DFT results

C8H2Cl4O4 in C2/m, at 4.5 GPa by BEEF-vdW -> me* 2.38 m₀
Hf3TiAu6 in Amm2 by DFT (PBEsol) -> net magnetization 0.07 μB per atom
BaAg2GeS3Se in P21, -2% biaxial strain in the (100) plane by r2SCAN meta-GGA -> E(ε) − E(0) 4.128 meV per atom, mean in-plane stress σ∥ (positive = tensile) -1.292 GPa
Li3SbS4 in I4/mmm by DFT-LDA -> calculated energy band gap 0.00 eV
CaIn2BaCl6 in R3 by DFT (PBEsol) -> me* 0.95 m₀
Ni2AgSn in Ama2, at 6 GPa by r2SCAN meta-GGA -> d_max from Sn to its first coordination shell 2.826 Å, relative change in volume ΔV/V0 -3.717 %
ZrTiIr6 in Fm-3m, ε_[001] = -1.6%, uniaxial by PET-MAD-S 1.6 (machine-learned potential) -> cell volume per atom 14.8 Å^3/atom
PbGe2F6 in C2/m by OFR2 (remark: doubtful: it includes the strain energy of another functional's geometry) -> E_form -2.11 eV per atom
BaMgO2 in P4/mmm by HSE06 hybrid DFT -> E_form -2.01 eV per atom
Mo2W2S7Te in P3m1 by rev-vdW-DF2 -> E_form -0.87 eV per atom
CsMnFeO6 in P-31m by r2SCAN meta-GGA (remark: not the ground state; doubtful) -> net magnetization 0.44 μB per atom
C18H8N4O2 in C2/m, at 2 GPa by rVV10 -> cell volume per atom 8.8 Å^3/atom [experiment: C18H8N4O2 (C2/m) at ambient pressure: volume 10.04 Å³/atom (296 K, diffraction)]